Computed values

compound, symmetry, system, measured, method, remark, highest Γ-point phonon frequency [cm⁻¹]
tetragonal GeSc₂Se₂Te₂, No. 119, -, -, PET-MAD-S 1.6 (machine-learned potential), without LO-TO splitting, 212
monoclinic AgHgBiS₃, No. 9, -, -, PET-OMAD-S (machine-learned potential), without LO-TO splitting, 316
trigonal Ti₂CCl₂, No. 164, -, -, r2SCAN+rVV10, without LO-TO splitting, 613
monoclinic Hf₂GeSiO₈, No. 6, -, -, PET-OMat-S (machine-learned potential), without LO-TO splitting, 840
monoclinic InGa₃AlNAs₄, No. 8, -, -, MACE-MPA-0 (machine-learned potential), without LO-TO splitting, 466
cubic Ba₂ZrSnO₆, No. 225, -, -, rigid-ion Morse (force field), without LO-TO splitting, 875
rhombohedral MgZnO₂, No. 166, -0.75% [0001] uniaxial strain, -, PBE+U+D3(BJ)-ATM, without LO-TO splitting, 541
wurtzite AlN, -, +2.4% [11-20] uniaxial strain, "AlN (F-43m): highest zone-centre phonon 646 cm⁻¹ (film, infrared spectroscopic ellipsometry)", PBE, without LO-TO splitting, 701
HfMn4Al8, I4/mmm, -, -, MACE-MPA-0 (machine-learned potential), without LO-TO splitting, 366
Sn2GeSi3N8, Pm, -, -, SevenNet-l3i5 (machine-learned potential), without LO-TO splitting, 957
hcp Ru, -, -, -, PET-OMAD-S (machine-learned potential), without LO-TO splitting, 254
cubic Hf₃InN₄, No. 221, -, -, MACE-MPA-0 (machine-learned potential), without LO-TO splitting, 390
trigonal BeZnSeTe, No. 156, -, -, PET-MAD-S 1.6 (machine-learned potential), without LO-TO splitting, 462
orthorhombic Sr₂ScNbO₆, No. 25, -, -, MACE-MPA-0+D3(BJ) (machine-learned potential), without LO-TO splitting, 779
AgInSn2, C2/m, -, -, PET-OMAD-S (machine-learned potential), doubtful; without LO-TO splitting, 132
cubic BaTiO₃, -, -, "BaTiO3 (P4mm): highest zone-centre phonon 515 cm⁻¹ (single crystal, Raman)", PBE, without LO-TO splitting, 452
orthorhombic HfSiO₄, No. 65, -, "HfSiO4 (I41/amd): highest zone-centre phonon 1022 cm⁻¹ (powder, Raman spectroscopy)", PBEsol, without LO-TO splitting, 853
rhombohedral Al₄PAs₂Sb, No. 160, -, -, PBEsol, without LO-TO splitting, 421
monoclinic SnSi₄C₂Ge₃, No. 8, -, -, SevenNet-l3i5 (machine-learned potential), without LO-TO splitting, 808
monoclinic Cd₄SnSiO₈, No. 10, -, -, MACE-MPA-0 (machine-learned potential), without LO-TO splitting, 722
vacancy-ordered double perovskite Cs₂TeCl₆, No. 225, "uniaxial ε_[110] = -1.5%, ε⊥ = 0", "unstrained Cs2TeCl6 (Fm-3m): highest zone-centre phonon 286 cm⁻¹ (powder, Raman)", PBEsol, without LO-TO splitting, 279
Sn2Ge3Si3, Cm, -, -, PET-MAD-S 1.6 (machine-learned potential), without LO-TO splitting, 446
trigonal HfSSe, No. 156, strained +1.5% in shear between [0001] and [1-100], -, PBE+D3(BJ), without LO-TO splitting, 304
ScGa2AlN4, P-42m, -, -, PBEsol, without LO-TO splitting, 692
SnSi11, P-4m2, +2% biaxial strain in the (001) plane, -, GFN1-xTB (tight binding), without LO-TO splitting, 443
cubic In₃GaAs₄, No. 215, constrained to the In₃GaP₄ lattice, -, PBEsol, without LO-TO splitting, 274
Ba2ZrRuO6, Fm-3m, -, -, PBEsol, without LO-TO splitting, 771
trigonal Ca₄As₂S, No. 156, -, -, SevenNet-0 (machine-learned potential), without LO-TO splitting, 287
trigonal ZnSiN₂, No. 156, "(0001) biaxial strain, ε = +2.4%", -, PBE+D3(BJ), without LO-TO splitting, 980
orthorhombic SiGe, No. 40, -, "Si0.5Ge0.5 (diamond-type random alloy, Fd-3m): highest zone-centre phonon 490 cm⁻¹ (film, 300 K, Raman scattering)", LDA, without LO-TO splitting, 482
tetragonal Cu₂ZnSnS₄, No. 82, -, "highest zone-centre phonon 352 cm⁻¹ (single crystal, polarised Raman scattering)", revPBE, without LO-TO splitting, 315
tetragonal Pd₄FePt₃, No. 139, -, -, PET-OMat-S (machine-learned potential), without LO-TO splitting, 219